Calculated properties

PBEsol+D3(BJ) gives Cu2S [No. 224] an effective mass of electrons of 0.20 m_e. DFT (PBEsol) gives V2NiS4 [No. 12] (+3.38% [100]/[010] shear strain) an electronic density of states near the Fermi level (within about 0.2 eV) of 0.784 states/eV per atom. DFT (PBEsol) predicts that RbCsGeI6 [No. 216] (cell parameters taken from CsRbSnI6) (remark: without LO-TO splitting) has a highest optical phonon frequency at Γ of 167 1/cm. PET-OMat-S+D3(BJ) (machine-learned potential) predicts that Ti2SrBaO6 [No. 123] (33% unlike-species pairs, P4/mmm ordering) has a relative energy vs. Fm-3m ordering of -6.842 meV atom⁻¹. DFT (PBEsol) predicts that Pd2GeIn [No. 21] (at 7.5 GPa) has a V/N of 16.0 Å^3/atom. DFT (PBEsol) predicts that a 2D sheet of CrCoCl6 (cell parameters taken from TiCrCl6) has an electron affinity of 5.54 eV. rev-vdW-DF2 predicts that Sc2LiNaSe4 [No. 123] has a calculated E_gap of 0.00 eV. DFT (PBEsol) predicts that LuLaO3 [No. 156] has an effective mass of electrons of 1.10 m_e. r2SCAN+rVV10 gives Ga4TeSe3 [No. 156] ((0001) in-plane biaxial strain of +1%) an effective mass of electrons of 0.10 m_e. rigid-ion Morse (force field) gives Ti2CaBaO6 [No. 63] (remark: doubtful) a modulus of rigidity (Hill average) of 86.97 GPa, a Young's modulus (Voigt–Reuss–Hill average) of 222.7 GPa, a Hill-averaged Poisson ratio of 0.280, a vL (polycrystal) of 7.501 km/s, an isotropic aggregate VS of 4.146 km/s and a θD from the mean sound velocity of 598.8 K. DFT (PBEsol) gives GaYN2 [No. 166] a V/N of 11.8 Å^3/atom. DFT (PBEsol) predicts that CuNi [No. 187] (cell parameters taken from NiPt) has an average nearest-neighbor distance of 2.603 Å and an average of the 12 shortest interatomic distances from the Cu site of 2.644 Å. DFT (PBEsol) gives GaInO3 [No. 161] (uniaxial [0001] strain of +3%) a unit-cell edge length a of 5.229 Å, a c-axis length of 14.21 Å, a D_calc of 6.885 g/cm3, an average nearest-neighbor distance of 1.982 Å, a shortest Ga–neighbor distance in the first coordination shell of 1.947 Å and a longest Ga–X distance (X = first-shell neighbor) of 2.126 Å. PBE+D3(BJ) predicts that SnSSe [No. 12] (uniaxial [010] strain of +1%) has a V/N of 24.2 Å^3/atom. DFT-LDA gives Au5HI4 [No. 139] a lowest optical-branch frequency at the BZ center (negative for an imaginary mode) of -597.6 1/cm. r2SCAN meta-GGA predicts that FeNi [No. 166] has an electronic density of states near the Fermi level (within about 0.2 eV) of 0.835 states/eV per atom, an avg. Fermi velocity vF of 3.868 10⁵ m/s, a spin polarization near the Fermi level of -67.81 % and a maximum atom-resolved spin moment of 2.794 Bohr magnetons. In experiments on FeNi (alloy, Fm-3m), the ordered moment is 2.6 μB (for Fe, neutron diffuse scattering).